First-principles data

MgO3Si (space group R32), under 8 GPa pressure | LMBJ | computed Eg (direct): 7.690 eV [experimental value: MgO3Si (enstatite, Pbca) at ambient pressure: band gap = 8.8 eV (300 K, normal-incidence specular reflectance)]
BrHILa (space group R3m), under 1.5 GPa pressure | HSE06+D3 | computed Eg (direct): 4.385 eV
RuTeTi (space group F-43m), in the TiFeTe lattice | PBEsol | computed Eg (direct): 1.764 eV
pyrochlore Lu2O7Ti2, under biaxial strain of +1% in the (001) plane, other dimensions fixed | DD-RSH-CAM+SOC | computed Eg (direct): 5.445 eV
AgCu2PS4 (space group Pmn21), (001) biaxial strain, ε = -0.8% | PBEsol+D3 | computed Eg (direct): 1.650 eV
ordered AlAs0.8Sb0.2 (space group I-4m2), uniaxial strain ε = -1% along [001] | HSE06 | computed Eg (direct): 1.830 eV
CsP2RbSr2 (space group P4mm) | LDA | computed Eg (direct): 1.197 eV
Zn2Ge2P3Sb (space group C2), -3.6% uniaxial strain along [010], other dimensions held | DD-r2SCANH | computed Eg (direct): 1.393 eV
AgAlMg2Se4 (space group I-42m), (001) biaxial strain, ε = +0.8% | HISS | computed Eg (direct): 3.389 eV | energy relative to the unstrained structure: 0.510 meV/atom | half-trace of the in-plane stress tensor (compression negative): 0.401 GPa
AlF9Sc2 (space group P-3m1), (0001) biaxial strain, ε = -2.4% | PBEsol | computed Eg (direct): 6.575 eV
In5N4Sb (space group I-4) | HSE06 | computed Eg (direct): 0.174 eV
BiBr6Li2Na (space group R-3), (0001) biaxial strain, ε = +1.5% | PBEsol+D3 | computed Eg (direct): 3.476 eV
S5TeZn6 (space group Cm) | DD-RSH-CAM | computed Eg (direct): 2.241 eV
CuGaSeTe (space group I212121), under biaxial strain of +2.4% in the (100) plane, other dimensions fixed | PBEsol0 | computed Eg (direct): 1.480 eV [experimental value: CuGaSeTe (I-42d): band gap = 1.5 eV (film, optical transmittance and reflectance)]
Cd2P4SiSn (space group I-42m) | HSE06 | computed Eg (direct): 0.982 eV
Al2AsO8P (space group Cmmm), [001], [100] shear strain component = +1.2% | r2SCAN | computed Eg (direct): 2.692 eV
pyrophyllite dehydroxylate (Al2O11Si4), (001) biaxial strain, ε = +2.25% | GW (G₀W₀@PBEsol) | computed Eg (direct): 7.073 eV
SnBrI3 (space group P21), at 1 GPa | HSE06+D3(BJ) | computed Eg (direct): 2.520 eV
As4OS3 (space group P1), (001) biaxial strain, ε = -1.5% | HSE06+D3(BJ) | computed Eg (direct): 1.447 eV | energy relative to the unstrained structure: 2.815 meV/atom | half-trace of the in-plane stress tensor (compression negative): -1.476 GPa
Br6PbRbTl (space group P312), under biaxial strain of +1.5% in the (11-20) plane, other dimensions fixed | PBEsol+D3 (remark: doubtful: it relaxed to a cell whose proportions differ from the given one's by over 8%) | computed Eg (direct): 1.375 eV
zinc-blende SiGe (space group F-43m), -1.2% biaxial strain in the (110) plane | TPSSh | computed Eg (direct): 2.752 eV | energy relative to the unstrained structure: 7.495 meV/atom | half-trace of the in-plane stress tensor (compression negative): -2.518 GPa
AgLaSe2 (space group P2/m) | vdW-DF2 | computed Eg (direct): 2.024 eV
Ba3CaTa2O9 (space group P-3m1) | evGW0@r2SCAN | computed Eg (direct): 5.494 eV
AsB5N2P2 (space group I-4m2) | vdW-DF-cx | computed Eg (direct): 0.307 eV
Al2As3In2Sb (space group R3m), under uniaxial strain of +3% in the [1-100] direction, other dimensions fixed | HISS | computed Eg (direct): 0.476 eV | energy relative to the unstrained structure: 8.719 meV/atom | tension-positive uniaxial stress: 3.466 GPa
Mg2Pb2S5Sn (space group R3m), under 3 GPa pressure | r2SCAN | computed Eg (direct): 1.028 eV
WZ AsGa, (11-20) biaxial strain, ε = +3% | r2SCAN | computed Eg (direct): 0.353 eV [experimental value: unstrained AsGa (cubic, F-43m): band gap = 1.42 eV (direct)]
AlBAs2 (space group P-4m2), -3% biaxial strain in the (100) plane, other dimensions held | mBJ | computed Eg (direct): 0.759 eV
HfK2PbTe4 (space group P2/m), under 2 GPa pressure | DD-PBE0 | computed Eg (direct): 0.856 eV
BiMgTl (space group F-43m) | r2SCAN+D3(BJ) | computed Eg (direct): 0.610 eV
BMg3N3 (space group P4/mmm), under biaxial strain of +3% in the (001) plane, other dimensions fixed | HSE06 | computed Eg (direct): 1.408 eV | energy relative to the unstrained structure: 16.88 meV/atom | half-trace of the in-plane stress tensor (compression negative): 7.855 GPa
CdSiF6 (space group R-3), on the lattice of HgSiF6 | AM05 | computed Eg (direct): 5.082 eV